Calculated properties

GGA-PBE gives SnFeGe in Ima2 (spins alternating (110) planes) a magnetic moment of 0.0 μ_B/atom.
Stillinger-Weber (force field) predicts that CdZnSe2 in R3m, rhombohedral ((0001)-plane biaxial strain: +1.5%) has a mean atomic volume of 26 Å³/atom.
GGA-PBEsol gives RuCo3GeSi3 in R3, rhombohedral ((0001)-plane biaxial strain: -0.75%) a strain perpendicular to the (0001) plane of 0.627 %.
GGA-PBEsol gives cubic perovskite CsCdF3 in Pm-3m (-1% uniaxial strain along [110]) a mean atomic volume of 18 Å³/atom.
In experiments on unstrained CdTe (F-43m), the band gap is 1.49 eV (300 K). PBE0 gives CdTe (-1.2% [110] uniaxial strain) a calculated direct gap E_g,dir of 1.931 eV.
GFN1-xTB (tight binding) predicts that AlB3N2As2 in P3m1, trigonal has an average DOS within approximately ±0.2 eV of the Fermi level of 0.210 states/eV per atom.
GFN1-xTB (tight binding) gives GeSi7 in P-43m, cubic ((001)-plane biaxial strain: -1.5%) a strain energy E_s of 4.175 meV/atom and a mean biaxial stress (tension positive) of -2.031 GPa.
r²SCAN gives Ta2MoLi in Fm-3m, cubic (same cell size and shape as Ta2MoZn) a lowest zone-centre optic mode frequency (negative when imaginary) of 104.8 cm⁻¹.
revTPSS predicts that K2OsCl4Br2 in Imm2 has an average DOS within approximately ±0.2 eV of the Fermi level of 0.543 states/eV per atom, a near-E_F spin polarization of -99.90 % and a highest spin moment of any atom of 1.450 μB.
GGA-PBE gives Ba3HfTi2O9 in P4/mmm (+2% uniaxial strain along [001], other dimensions held) a conduction-band effective mass of 0.68 m₀.
GGA-PBEsol gives α-Ga ((100)-plane biaxial strain: +0.5%) an average DOS within approximately ±0.2 eV of the Fermi level of 0.209 states/eV per atom and an avg. Fermi velocity v_F of 7.977 10⁵ m/s.
As measured, Te (P3121) has a volume of 34.00 Å³/atom (diffraction). GGA-PBEsol predicts that trigonal Te in P3121, trigonal has a mean atomic volume of 32 Å³/atom.
Experiment gives NiTi2 (Fd-3m) a volume of 14.94 Å³/atom (diffraction). TPSS predicts that NiTi2 in Fm-3m has a mean atomic volume of 16 Å³/atom.
r²SCAN predicts that HfZr3O8 in C222, orthorhombic ((001)-plane biaxial strain: +0.75%) (remark: doubtful) has a directional harmonic mean hole mass ⟨1/m_h*⟩⁻¹ of 1.236 m₀.
LDA predicts that HfZrSe4 in P-3m1, trigonal has a mean atomic volume of 23 Å³/atom.
r²SCAN predicts that Ge2BiSbTe5 in Cm (-2.25% biaxial strain in the (001) plane, other dimensions held) has a strain energy E_s of 10.50 meV/atom and a mean biaxial stress (tension positive) of -2.364 GPa.
PET-MAD-S 1.6 (machine-learned potential) gives Zr2AlN in P63/mmc, hexagonal ((0001)-plane biaxial strain: +0.8%) a mean atomic volume of 17 Å³/atom.
PET-MAD-S 1.6 (machine-learned potential) gives In4Ga2P3Sb3 in P3m1, trigonal an elastic constant C44 of 23.76 GPa.
optB88-vdW gives SrPbZr2O6 in I4mm a calculated bandgap of 3.3 eV.
PBE+D3(BJ) predicts that 3R-MoS2 in R3m, rhombohedral (P = 6 GPa) has a calculated direct gap E_g,dir of 1.812 eV.
GGA-PBE gives Sr2TiSnS6 in P-3m1, trigonal (remark: doubtful: it includes the strain energy of another functional's geometry) an E_f of -1.2 eV/atom.
GGA-PBEsol predicts that HfSn3O8 in Pmmm, orthorhombic has a directional harmonic mean hole mass ⟨1/m_h*⟩⁻¹ of 0.973 m₀.
HSE06@PBE gives Cs2AgInCl6 double perovskite a calculated bandgap of 2.3 eV.
GLLB-SC gives Cd3S2Se in Cm, monoclinic a calculated direct gap E_g,dir of 1.937 eV.